## NaI [Fm-3m], at 2 GPa
DFT-PBE results
cell volume per atom: 31 A^3/atom
experiment: NaI (Fm-3m) at ambient pressure: volume 33.90 Å³/atom (diffraction)

## Ti5Ga4 [P63/mcm], -1.6% biaxial strain in the (0001) plane
DFT-r2SCAN results
unit cell dimension a: 7.698 Å
length of lattice vector c: 5.447 Å
crystal density: 6.157 g/cm³
mean NN distance: 2.621 Å
minimum first-shell distance around Ga: 2.590 Å
longest Ga–X distance (X = first-shell neighbor): 2.812 Å
experiment: unstrained Ti5Ga4 (Ti5Ga4 type, P63/mcm): a = 7.861, c = 5.452 Å

## La2Lu2N3F3 [Pm], +2% biaxial strain in the (001) plane
mBJ results
remark: doubtful
direction-averaged hole mass m$_h$ (harmonic mean): 1.365 m0

## Ga$_2$InN$_3$ [P$\bar{3}$m1]
DFT-PBEsol results
C$_{33}$: 445.6 GPa
C$_{44}$: 114.5 GPa
ν$_{VRH}$: 0.259
isotropic aggregate V$_P$: 6.856 km/s
transverse elastic wave velocity in the polycrystal: 3.911 km/s
Debye temperature from elastic constants: 591.7 K

## Ge$_7$Si$_3$ [R3m], at 1 GPa
DFT-PBE results
ΔV/V: -1.414 %

## Al3P2N [Cmc21]
DFT (LDA) results
CBM effective mass: 0.35 m0

## NaAlMo$_2$O$_8$ [P2]
HSE06@PBE results
calculated E$_{gap}$: 4.1 eV
experiment: NaAlMo2O8 (monoclinic, C2/c): optical gap 4.5 eV (ceramic, diffuse reflectance)

## GaLuO$_3$ [P6$_3$/mmc]
DFT-PBE results
heat of formation: -2.3 eV atom⁻¹

## Sn2HfGeSi2N8 [Cm]
MACE-MPA-0 (machine-learned potential) results
heat of formation: -0.4 eV atom⁻¹

## Hg$_3$CdS$_2$Te$_2$ [P4/mmm]
MACE-MPA-0 (machine-learned potential) results
cell volume per atom: 26 A^3/atom

## Ba2TiTaO6 [P4/mmm]
DFT-PBE results
DOS within ~0.2 eV of E$_F$: 0.221 states/eV per atom

## wurtzite GaN [P63mc]
PET-OMat-S+D3(BJ) (machine-learned potential) results
cell volume per atom: 12 A^3/atom
experiment: volume 11.52 Å³/atom (diffraction)

## Al$_2$PAs [R3m]
DFT-PBE results
static dielectric constant κ: 11

## TiRe$_3$S$_4$Te$_4$ [R3m]
PET-MAD-S 1.6 (machine-learned potential) results
cell volume per atom: 22 A^3/atom

## CoAl$_3$ [P4$_2$/mnm]
SevenNet-l3i5 (machine-learned potential) results
isotropic shear modulus μ (Hill approximation): 38.93 GPa
Young's modulus (Voigt–Reuss–Hill average): 105.0 GPa
C$_{11}$: 182.7 GPa
C$_{12}$: 98.70 GPa
C$_{13}$: 94.72 GPa
C$_{33}$: 122.8 GPa

## In$_2$GaAlAs$_4$ [Cm]
DFT-PBE results
heat of formation: -0.3 eV atom⁻¹

## Ti$_4$NbN$_5$ [R$\bar{3}$m], +0.8% [0001] uniaxial strain
PET-OMat-S (machine-learned potential) results
cell volume per atom: 10 A^3/atom

## PdNiSi$_2$ [Pmc2$_1$], -2% isotropic strain within the (100) plane
PET-OMat-S (machine-learned potential) results
cell volume per atom: 13 A^3/atom

## FeCo$_9$ [P$\bar{6}$m2], at 1.5 GPa
DFT-PBE results
ΔV/V: -0.713 %

## TaSi$_3$C$_4$ [Pm], at 3 GPa
PET-MAD-S 1.6 (machine-learned potential) results
cell volume per atom: 12 A^3/atom

## AlScTa$_2$O$_8$ [P2], +1% [001] uniaxial strain
DFT-PBEsol results
direction-averaged hole mass m$_h$ (harmonic mean): 1.944 m0
strain energy E$_s$: 0.787 meV atom⁻¹
uniaxial normal stress (compression negative): 2.569 GPa

## InAlSb$_2$ [P3m1]
DFT-PBEsol results
direction-averaged hole mass m$_h$ (harmonic mean): 0.085 m0

## Na$_3$LiZn$_2$S$_4$ [Imm2], at 5 GPa
RPBE results
remark: doubtful
direction-averaged hole mass m$_h$ (harmonic mean): 1.215 m0

## Hf$_2$Zr$_4$CN$_5$ [P3m1]
DFT-PBEsol results
cell volume per atom: 12 A^3/atom

## fcc Co
DFT-PBEsol results
C$_{44}$: 162.7 GPa
maximum site-projected spin moment: 1.612 μ_B
experiment: C44 92 GPa (298 K); Co (cubic close-packed (fcc), nanocrystalline, Fm-3m): ordered moment 1.8 μB (film, 21.6 nm, for Co, 300 K, SQUID magnetometry)

## LaScO$_3$ [P3m1]
DFT-r2SCAN results
calculated minimum direct band gap: 4.252 eV
experiment: LaScO3 (Pnma): band gap 6.0 eV (onset of optical conductivity)

## MgHgZn$_2$Te$_4$ [P$\bar{4}$m2], -2.25% strain along [100], no Poisson relaxation
DFT-r2SCAN results
calculated minimum direct band gap: 1.203 eV

## layered LiNbO$_2$
HSE06@PBE results
calculated E$_{gap}$: 2.4 eV

## covellite CuS [P63/mmc], +1.2% uniaxial strain along [0001]
MACE-MPA-0 (machine-learned potential) results
cell volume per atom: 17 A^3/atom
experiment: unstrained CuS (P63/mmc): volume 17.04 Å³/atom (diffraction)

## TiPdSi2 [Pmn21], +1% uniaxial strain along [001]
DFT-PBEsol results
cell volume per atom: 14 A^3/atom

## CrMoC$_2$ [R$\bar{3}$m]
DFT-r2SCAN results
total magnetic moment per atom: 0.5 μB per atom

## GaAl$_2$PAs$_2$ [I$\bar{4}$m2]
PBE+D3 results
CBM effective mass: 0.13 m0